formula; space group; method; volume [Å³ per atom]; measured
LuCs₃Cl₆; R-3c, No. 167; PBE; 40.8; -
Rb5LiO2S; P4/mmm; r2SCAN+rVV10; 29.6; -
lithium carbonate (Li₂CO₃); Cm, No. 8; r2SCAN+rVV10; 9.5; Li2CO3 (C2/c): volume = 9.74 Å³/atom (diffraction)
U₅Ce₂O₁₃; R-3m, No. 166; r2SCAN+U; 14.2; -
iron(II) molybdate (FeMoO₄); P2/c, No. 13; r2SCAN+U; 11.2; -
Na4(CO3)F2; C2; r2SCAN; 12.4; -
alpha-VSr₂O₄; I4/mmm, No. 139; PBE; 13.3; volume = 13.22 Å³/atom (diffraction)
Mn₃Tl₄Cl₁₂; Im-3m, No. 229; r2SCAN; 25.7; -